Calculated properties

Cs2Ge2I2ClBr3 (P1) by PET-OMat-S+D3(BJ) (machine-learned potential) => shear modulus (Hill average) 7.66 GPa, Young's modulus (Hill average) 19.19 GPa, highest zone-centre vibration of the computed cell 245.2 cm⁻¹, energy of mixing from Cs2Ge2Cl3Br3 and Cs2Ge2I3Br3 in the Cm structure 2.907 meV/atom
Pd4Sb4SeTe3 (R3, No. 146) by PET-MAD-S 1.6 (machine-learned potential) => shear modulus (Hill average) 29.33 GPa, Young's modulus (Hill average) 77.73 GPa, highest zone-centre vibration of the computed cell 177.1 cm⁻¹, energy of mixing from PdSbSe and PdSbTe in the P213 structure 8.193 meV/atom, Poisson's ratio (Hill average) 0.325, longitudinal speed of sound in a polycrystal 3.743 km/s
RbAlO2 (rubidium aluminate) (Pna21, No. 33) by SevenNet-0 (machine-learned potential) => shear modulus (Hill average) 30.99 GPa, Young's modulus (Hill average) 78.92 GPa
MnFeCo2 (P4mm) by MEAM (force field) => shear modulus (Hill average) 62.67 GPa, Young's modulus (Hill average) 168.5 GPa, elastic constant C11 280.9 GPa, elastic constant C12 103.9 GPa, elastic constant C13 157.9 GPa, elastic constant C33 223.2 GPa
Sc2AlGaO6 (R3) by SevenNet-0 (machine-learned potential) => shear modulus (Hill average) 79.75 GPa, Young's modulus (Hill average) 208.1 GPa, elastic constant C11 321.4 GPa, elastic constant C12 156.7 GPa, elastic constant C13 106.7 GPa, elastic constant C33 246.2 GPa
O4SiSn (P2, No. 3) by MACE-MPA-0 (machine-learned potential) => shear modulus (Hill average) 18.69 GPa, Young's modulus (Hill average) 45.41 GPa, Poisson's ratio (Hill average) 0.215, longitudinal speed of sound in a polycrystal 3.744 km/s, transverse speed of sound in a polycrystal 2.256 km/s, elastic Debye temperature 295.5 K
Al2N3Sc (Cc, No. 9) by MACE-MPA-0 (machine-learned potential) => shear modulus (Hill average) 78.96 GPa, Young's modulus (Hill average) 202.6 GPa, highest zone-centre vibration of the computed cell 696.1 cm⁻¹, Poisson's ratio (Hill average) 0.283, longitudinal speed of sound in a polycrystal 8.784 km/s, transverse speed of sound in a polycrystal 4.832 km/s
MgZnSiGeO6 (R3) by rigid-ion Morse (force field) => shear modulus (Hill average) 86.41 GPa, Young's modulus (Hill average) 225.5 GPa, elastic constant C11 382.7 GPa, elastic constant C12 160.5 GPa, elastic constant C13 84.66 GPa, elastic constant C33 328.9 GPa
PdPtSi2 (Pmn21, No. 31) by PET-MAD-S 1.6 (machine-learned potential) => shear modulus (Hill average) 73.23 GPa, Young's modulus (Hill average) 190.9 GPa
CoCuSi2 (Pmn21, No. 31) by PET-OMat-S (machine-learned potential) (remark: doubtful: it relaxed to a cell whose proportions differ from the given one's by over 8%) => shear modulus (Hill average) 42.76 GPa, Young's modulus (Hill average) 116.4 GPa
Cd4SSe3 (P-43m, No. 215) by DFT-r2SCAN => shear modulus (Hill average) 15.86 GPa, Young's modulus (Hill average) 43.32 GPa, energy of mixing from CdSe and CdS in the F-43m structure 4.060 meV/atom, Poisson's ratio (Hill average) 0.366, longitudinal speed of sound in a polycrystal 3.755 km/s, transverse speed of sound in a polycrystal 1.728 km/s
BGa2P2Sb (P1, No. 1) by PET-MAD-S 1.6 (machine-learned potential) => shear modulus (Hill average) 61.92 GPa, Young's modulus (Hill average) 149.5 GPa, highest zone-centre vibration of the computed cell 628.9 cm⁻¹, energy of mixing from Ga2BP3 and Ga2BSb3 in the Cc structure 80.35 meV/atom, Poisson's ratio (Hill average) 0.208, Vickers hardness (empirical estimate) 9.349 GPa
C2Ge5Si3 (R3m, No. 160) by MACE-MPA-0 (machine-learned potential) => shear modulus (Hill average) 33.50 GPa, Young's modulus (Hill average) 87.89 GPa, elastic constant C11 128.1 GPa, elastic constant C12 58.86 GPa, elastic constant C13 46.42 GPa, elastic constant C33 140.4 GPa
N6NbTa3V2 (P3, No. 143) by MACE-MPA-0 (machine-learned potential) => shear modulus (Hill average) 99.20 GPa, Young's modulus (Hill average) 267.5 GPa, highest zone-centre vibration of the computed cell 601.8 cm⁻¹, energy of mixing from TaVN2 and TaNbN2 in the P-6 structure 21.68 meV/atom
Al2As3Ga (Imm2, No. 44) by MACE-MPA-0+D3(BJ) (machine-learned potential) => shear modulus (Hill average) 35.70 GPa, Young's modulus (Hill average) 93.85 GPa
zinc-blende gallium antimonide by PET-MAD-S 1.6 (machine-learned potential) => shear modulus (Hill average) 28.73 GPa, Young's modulus (Hill average) 72.00 GPa, elastic constant C11 74.47 GPa, elastic constant C12 35.65 GPa, elastic constant C44 37.38 GPa, Poisson's ratio (Hill average) 0.253 [measured: shear modulus 34.2 GPa (isotropic average of measured elastic constants), Young's modulus 88 GPa (zincblende, isotropic polycrystal average), C11 88.39 GPa (298 K, ultrasonic wave velocities), C12 40.3 GPa (cubic), C44 43.3 GPa (zincblende, single crystal), Poisson's ratio 0.31 (zincblende)]
Ni2PdPtSi2 (P3m1, No. 156) by MACE-MPA-0 (machine-learned potential) => shear modulus (Hill average) 37.30 GPa, Young's modulus (Hill average) 102.7 GPa, elastic constant C11 254.5 GPa, elastic constant C12 164.8 GPa, elastic constant C13 122.4 GPa, elastic constant C33 117.3 GPa
C2SiSn (P3m1, No. 156) by PET-OMat-S (machine-learned potential) => shear modulus (Hill average) 116.3 GPa, Young's modulus (Hill average) 279.6 GPa, elastic constant C11 317.2 GPa, elastic constant C12 83.18 GPa, elastic constant C13 57.59 GPa, elastic constant C33 381.2 GPa
MgN8Si4Zn3 (P1, No. 1) by PET-OMat-S (machine-learned potential) => shear modulus (Hill average) 114.7 GPa, Young's modulus (Hill average) 284.1 GPa, highest zone-centre vibration of the computed cell 918.5 cm⁻¹, energy of mixing from MgSiN2 and ZnSiN2 in the Pna21 structure -2.042 meV/atom, Poisson's ratio (Hill average) 0.238, longitudinal speed of sound in a polycrystal 8.772 km/s
rock-salt zinc oxide (Fm-3m, No. 225) by DFT-PBEsol => shear modulus (Hill average) 66.50 GPa, Young's modulus (Hill average) 178.1 GPa, elastic constant C11 250.5 GPa, elastic constant C12 151.2 GPa, elastic constant C44 80.88 GPa, Poisson's ratio (Hill average) 0.339 [measured: ZnO (P63mc): shear modulus 45.6 GPa (polycrystal, 298 K, density 5700 kg/m3, read from graph), Young's modulus 123 GPa (298 K, isotropic average from single-crystal elastic constants); ZnO (hexagonal, P63mc): Poisson's ratio 0.358 (293 K, polycrystal average from single-crystal data)]
Li2TaNbO6 (R3) by DFT-r2SCAN => shear modulus (Hill average) 79.38 GPa, Young's modulus (Hill average) 196.6 GPa, elastic constant C11 223.0 GPa, elastic constant C12 59.08 GPa, elastic constant C13 76.56 GPa, elastic constant C33 262.6 GPa
CuAlHf2O6 (R3) by MACE-MPA-0 (machine-learned potential) => shear modulus (Hill average) 67.69 GPa, Young's modulus (Hill average) 179.0 GPa, elastic constant C11 293.2 GPa, elastic constant C12 152.9 GPa, elastic constant C13 97.60 GPa, elastic constant C33 245.0 GPa
Zr6CN5 (Cmmm) by MACE-MPA-0 (machine-learned potential) => shear modulus (Hill average) 146.9 GPa, Young's modulus (Hill average) 367.5 GPa, Poisson's ratio (Hill average) 0.251, longitudinal speed of sound in a polycrystal 7.912 km/s, transverse speed of sound in a polycrystal 4.562 km/s, elastic Debye temperature 652.6 K
Al2NbRu4Ti (R-3m, No. 166) by SevenNet-l3i5 (machine-learned potential) => shear modulus (Hill average) 61.92 GPa, Young's modulus (Hill average) 168.6 GPa, elastic constant C11 291.7 GPa, elastic constant C12 165.9 GPa, elastic constant C13 152.6 GPa, elastic constant C33 304.8 GPa